1. CoNi2Al2 (I4/mmm): WC calculated Eg 0.00 eV
2. Fe₇Co (P2/m, No. 10), -2% uniaxial strain along [010]: PBEsol largest Co–ligand distance in the first coordination shell 2.431 angstrom, average strain perpendicular to the loading direction 0.626 %
3. Pb₂FeTeO₆ (Fm-3m, No. 225): r2SCAN+rVV10 calculated Eg 0.00 eV
4. fluorite-type cobalt disilicide: PBEsol DOS within ~0.2 eV of EF 0.350 states/eV per atom, mean Fermi speed 7.398 10⁵ m/s
5. barium disilicide (P6/mmm, No. 191): PBEsol cell volume per atom 24.3 Å^3/atom [lab value: volume = 26.87 Å³/atom (diffraction)]
6. TaCo₆Ge₆ (P6/mmm, No. 191): PBEsol ΔHf -0.30 eV atom⁻¹
7. Cd₃SeTe₂ (C2/m, No. 12): LDA ΔHf -0.31 eV atom⁻¹
8. ordered In₀.₇₅Ga₀.₂₅N (Pm, No. 6), +2.4% shear strain between [010] and [100]: CHGNet 0.3.0 (machine-learned potential) (remark: without LO-TO splitting) top zone-centre optical mode 511 1/cm